{"compound": "Cs2PtF6", "space_group": "P-3m1", "method": "r²SCAN", "volume [Å³/atom]": 18.6}
{"compound": "NdH2O2Cl", "space_group": "P21/m", "method": "MACE-MPA-0 (machine-learned potential)", "volume [Å³/atom]": 12.8, "experimental value": "volume 12.51 Å³/atom (141 K, diffraction)"}
{"compound": "Sc5RhPd4", "space_group": "P4/mmm", "method": "SevenNet-0 (machine-learned potential)", "volume [Å³/atom]": 18.0}
{"compound": "WMo2Ga", "space_group": "P42/mmc", "method": "r²SCAN", "volume [Å³/atom]": 15.1}
{"compound": "MgZn2S2Se", "space_group": "Imm2", "method": "r2SCAN+D3(BJ)-ATM", "volume [Å³/atom]": 21.4}
{"compound": "ordered ZnSe0.5Te0.5", "space_group": "I-42m", "method": "PBEsol", "volume [Å³/atom]": 25.1}
{"compound": "ZrAuNi4", "space_group": "F-43m", "method": "r²SCAN", "volume [Å³/atom]": 13.0}
{"compound": "ordered Ti2Mo0.5W0.5SeTe5", "space_group": "Cm", "method": "r2SCAN+rVV10", "volume [Å³/atom]": 26.1}
{"compound": "Ti5Pd6Al", "space_group": "Immm", "method": "EAM (force field)", "remark": "doubtful: it relaxed to a cell whose proportions differ from the given one's by over 8%", "volume [Å³/atom]": 16.5}
{"compound": "YScAuAg", "space_group": "P4mm", "method": "r²SCAN", "volume [Å³/atom]": 21.5}
{"compound": "RbIn4I5", "space_group": "I4/m", "method": "HSE06", "volume [Å³/atom]": 45.2}
{"compound": "Ni5SiAs", "space_group": "P4/mmm", "method": "HSE06", "volume [Å³/atom]": 11.5}
{"compound": "Zr4FeNiAs2", "space_group": "Pm", "method": "r²SCAN", "volume [Å³/atom]": 17.7}
{"compound": "Cu2GeSe3", "space_group": "Cmc21", "method": "PBEsol", "volume [Å³/atom]": 21.3, "experimental value": "Cu2GeSe3 (Cc): volume 21.48 Å³/atom (293 K, diffraction)"}
{"compound": "TaMoSi", "space_group": "Pnma", "method": "vdW-DF2", "volume [Å³/atom]": 16.4}
{"compound": "BaSrTiMnSe6", "space_group": "P3m1", "method": "PET-OMat-S (machine-learned potential)", "volume [Å³/atom]": 25.3}
{"compound": "BaMg2TeS2", "space_group": "Immm", "method": "PBEsol", "volume [Å³/atom]": 25.6}
{"compound": "TiWCoPt", "space_group": "Pmmm", "method": "r²SCAN", "volume [Å³/atom]": 14.0}
{"compound": "Ni2SnAs", "space_group": "Pmmn", "method": "PBEsol", "volume [Å³/atom]": 15.2}
{"compound": "ordered Cd0.8Zn0.2Se0.2Te0.8", "space_group": "I-4m2", "method": "Stillinger-Weber (force field)", "volume [Å³/atom]": 31.5}
{"compound": "ordered Cd0.2Hg0.8Se0.8Te0.2", "space_group": "I-4m2", "method": "Stillinger-Weber (force field)", "volume [Å³/atom]": 29.1}
{"compound": "ScYAsSb", "space_group": "R3m", "method": "PBEsol", "volume [Å³/atom]": 24.0}
{"compound": "Cu2CdGeSe2Te2", "space_group": "P1", "method": "PBEsol", "volume [Å³/atom]": 25.2}
{"compound": "HfZrNi3", "space_group": "Cmc21", "method": "PET-OMat-S (machine-learned potential)", "volume [Å³/atom]": 15.2}